Computed values

## wurtzite BN, (10-10) biaxial strain, ε = +1.5%
PET-OMat-S (machine-learned potential) results
atomic volume: 6.1 A^3/atom
experiment: unstrained BN (F-43m): volume 5.91 Å³/atom (diffraction)

## Bi2Sb2P3I3 (space group Cm, monoclinic)
PBE+D3(BJ) results
atomic volume: 30.4 A^3/atom

## CoPt3GeSi3 (space group Pm, monoclinic)
PET-OMat-S (machine-learned potential) results
atomic volume: 14.8 A^3/atom

## Li6CSe (space group P-6m2), at 12 GPa
r²SCAN results
atomic volume: 10.9 A^3/atom

## ordered Sn0.5Si0.5O2 (space group F-43m, cubic)
GGA-PBE results
atomic volume: 22.8 A^3/atom

## In2Ga2SSe3 (space group P3m1, trigonal), (0001) biaxial strain, ε = +4.5%
PBE+D3(BJ) results
atomic volume: 27.7 A^3/atom

## In2GaN3 (space group Cm, monoclinic)
GGA-PBEsol results
atomic volume: 14.0 A^3/atom

## ordered W0.75Mo0.25O3 (space group Cm, monoclinic), at a pressure of 5 GPa
r²SCAN results
atomic volume: 13.6 A^3/atom

## La2FeScO6 (space group P4/mmm), at 20 GPa
MACE-MPA-0 (machine-learned potential) results
atomic volume: 11.7 A^3/atom

## Mg3P2 (space group P-3m1, trigonal)
r2SCAN+D3(BJ) results
atomic volume: 18.9 A^3/atom
experiment: Mg3P2 (Pn-3m): volume 20.75 Å³/atom (diffraction)

## Sc2InN3 (space group P-3m1, trigonal)
GGA-PBEsol results
atomic volume: 11.7 A^3/atom

## CuFeC2O6 (space group R-3, rhombohedral)
GGA-PBE results
atomic volume: 9.8 A^3/atom

## InGa2As3 (space group R3, rhombohedral)
GGA-PBEsol results
atomic volume: 24.5 A^3/atom

## CO2 (space group P3221), at 2.5 GPa
SevenNet-l3i5+D3(BJ) (machine-learned potential) results
atomic volume: 7.4 A^3/atom
experiment: CO2 (Pa-3) at ambient pressure: volume 14.82 Å³/atom (150 K, diffraction)

## Rb4CuPBr3 (space group P-6m2, hexagonal)
PET-OMat-S (machine-learned potential) results
atomic volume: 42.1 A^3/atom

## FeCoF4 (space group Cmmm, orthorhombic), ε_[010] = -0.8%, uniaxial
GGA-PBE results
atomic volume: 12.2 A^3/atom

## RbNbNCl (space group P-6m2, hexagonal)
MACE-MPA-0 (machine-learned potential) results
atomic volume: 18.0 A^3/atom

## zinc-blende ZnSe (space group F-43m, cubic)
r2SCAN+D3(BJ) results
atomic volume: 22.2 A^3/atom
experiment: volume 22.55 Å³/atom (diffraction)

## ScCu2InO4 (space group C2/m, monoclinic), (100) biaxial strain, ε = +1.2%
SevenNet-0 (machine-learned potential) results
atomic volume: 13.9 A^3/atom

## HgBi2O6 (space group P4_2/mnm, tetragonal)
MACE-MPA-0 (machine-learned potential) results
atomic volume: 15.0 A^3/atom

## ilmenite (TiFeO3), (0001) biaxial strain, ε = -1.2%
GGA-PBE results
atomic volume: 10.4 A^3/atom
experiment: unstrained TiFeO3 (R-3): volume 10.53 Å³/atom (diffraction)

## ordered Ta0.5Nb0.5N (space group P-6m2, hexagonal)
SCAN results
atomic volume: 10.7 A^3/atom

## Y2Hf2O5Se2 (space group I4/mmm, tetragonal), at a pressure of 4 GPa
PET-OMAD-S (machine-learned potential) results
atomic volume: 16.3 A^3/atom

## antifluorite Mg2Pb, (001) biaxial strain, ε = -0.75%
EAM (force field) results
atomic volume: 30.7 A^3/atom
experiment: unstrained Mg2Pb (Fm-3m): volume 26.38 Å³/atom (293 K, diffraction)